Ta3Pd in Cmmm (at 4 GPa) was studied in EAM (force field) (remark: doubtful: it relaxed to a cell whose proportions differ from the given one's by over 8%), where its volume equals 17.3 Å³/atom. HBr phase III in Cmc21 (-2.4% biaxial strain in the (001) plane) was studied in r2SCAN, where its electron effective mass equals 0.37 m_e. Within MACE-MPA-0 (machine-learned potential), BaAuSn3 in I4mm (-1% biaxial strain in the (001) plane) is found to have a volume of 29.6 Å³/atom. In experiments on unstrained BaAuSn3 (I4mm), the volume is 27.75 Å³/atom (293 K, diffraction). B2 CoFe in Pm-3m was studied in r2SCAN, where its magnetic moment equals 2.41 μB/atom. In the lab, it shows a saturation moment per atom of 2.5 μB (ordered CsCl type, 298 K, atomically ordered, approximate value). Within SCAN+rVV10, CaLaAuGa in P-43m is found to have a density of states within about 0.4 eV of the Fermi level of 0.646 states/eV per atom. Cu2HgTiS4 in I-42m (+1.5% uniaxial strain along [100]) was studied in r2SCAN, where its calculated smallest direct gap equals 0.578 eV. Within HSE06, In2Ga3P4Sb in Cm is found to have a calculated band gap of 1.46 eV. K2TaNbO6 in R3m was studied in evGW@r²SCAN, where its calculated smallest direct gap equals 4.123 eV.